First-principles data

Crystal & Symmetry & Case & Method & Remark & Result & observed \\
\hline
cubic magnesium silicide & - & Ni_Mg center, substituted fraction x = 1/16 & r²SCAN & - & calculated widest band gap in the vicinity of the Fermi level 0.212 eV; calculated gap between the highest occupied and lowest unoccupied levels 0.000 eV & undoped Mg2Si (cubic, Fm-3m): band gap 0.77 eV \\
Al3PAsSb & C222_1 & - & PBEsol & doubtful & CBM effective mass 0.30 mₑ & - \\
chalcopyrite silver aluminum telluride & - & Ru_Ag center, substituted fraction x = 1/8 & r²SCAN & - & calculated widest band gap in the vicinity of the Fermi level 1.077 eV; calculated gap between the highest occupied and lowest unoccupied levels 1.077 eV & undoped AgAlTe2 (I-42d): band gap 2.35 eV \\
FeCo5 & P-62m & Mn_Fe center, substituted fraction x = 1/6 & BEEF-vdW & doubtful: it includes the strain energy of another functional's geometry & substitution energy E_sub 0.36 eV & - \\
Ti3Mo2 & R-3m & (0001) surface, 13.7 Å film & HSE12s & doubtful: it includes the strain energy of another functional's geometry & surface energy σ 2.65 J m-2 & - \\
In7Ag & P-6m2 & - & LDA & - & atomic volume 23.4 Å^3/atom & - \\
BaVN3 (100) & Cmcm & t_film = 8.5 Å & MS0 & doubtful: the cells may differ in a second way, such as a distortion that only some of them made, so their differences needn't come from the stated change & WF 3.55 eV & - \\
LaAuCu2 & R3m & - & MACE-MPA-0 (machine-learned potential) & without LO-TO splitting & highest-frequency Γ mode without LO–TO splitting 176 1/cm & - \\
CrMn2Si (110) & Fm-3m & t_film = 7.8 Å & r²SCAN & doubtful & WF 4.85 eV & - \\
SrCoGe2 (11-20) & R-3m & t_film = 4.0 Å & r²SCAN & - & DOS within ~0.2 eV of EF 0.510 states/eV per atom; maximum local spin moment 1.815 μB & - \\
Ba2MoO4 (001) & I4/mmm & t_film = 13.5 Å & PBEsol & - & calculated bandgap 0.00 eV & - \\
V6AlSn & Pm-3 & In substituting for Al, 1 in 4 & PBEsol & - & substitution energy E_sub 0.87 eV & - \\
FeIr4Zn & P4/mmm & - & PBEsol & not the ground state & softest optical mode frequency at q = 0 (negative if unstable) 61.75 1/cm & - \\
NiAu2Sb6 (11-20) & P-31m & t_film = 13.6 Å & vdW-DF2 & - & calculated bandgap 0.00 eV & - \\
purple gold (AuAl2) & - & Hf_Au center, x_Hf = 25% & r²SCAN & - & a-axis length 6.165 Å; average bond length at the dopant site (8 nearest neighbors) 2.775 Å; volumetric strain based on volume per atom 7.864 % & - \\
Ti2Cr2C3 & C2/m & (001) surface, 4.8 Å film & PBEsol+DMFT & doubtful: the result may owe much to the strain of another method's geometry & largest screened d-shell local moment in the paramagnetic phase 0.604 μB; largest instantaneous d-shell moment m_inst 2.019 μB & - \\
CoO8Cl2 & R-3 & nanosheet, layer count 1 & rVV10 & - & CBM depth below vacuum 6.54 eV & - \\
Ca2AlGeAs (010) & P2_1/m & t_film = 16.9 Å & HSE06 & - & CBM depth below vacuum 2.96 eV & - \\
manganese diantimonide (111) & Pa-3 & t_film = 7.5 Å & r²SCAN & - & WF 4.68 eV & - \\
Sn3Ge3STe5 & P1 & - & HSE06 & - & calculated widest band gap in the vicinity of the Fermi level 0.366 eV; calculated gap between the highest occupied and lowest unoccupied levels 0.366 eV & - \\
La3AuAl3Si2 (10-10) & P-62m & t_film = 18.7 Å & HISS & - & WF 2.37 eV & - \\
In7P4As3 & Cm & Hg_In center (site 3 of 7), x_Hg = 7.14% & r²SCAN & - & a-axis length 18.53 Å; b 4.232 Å; c 10.34 Å; average bond length at the dopant site (4 nearest neighbors) 2.594 Å; volumetric strain based on volume per atom -0.203 % & - \\
Ag2In2SSe3 & C2 & - & PET-OMat-S (machine-learned potential) & - & modulus of rigidity (Hill average) 14.76 GPa; Hill-averaged Young's modulus 39.94 GPa; maximum phonon frequency at Γ (simulation cell) 278.5 1/cm; Poisson's ratio from the Hill-averaged bulk and shear moduli 0.353; longitudinal sound velocity vl (polycrystalline) 3.499 km s⁻¹; transverse sound velocity vt of the polycrystalline aggregate 1.668 km s⁻¹ & - \\
TaCo2NiSi5 & P3m1 & - & PBEsol & - & compression modulus 190 GPa & - \\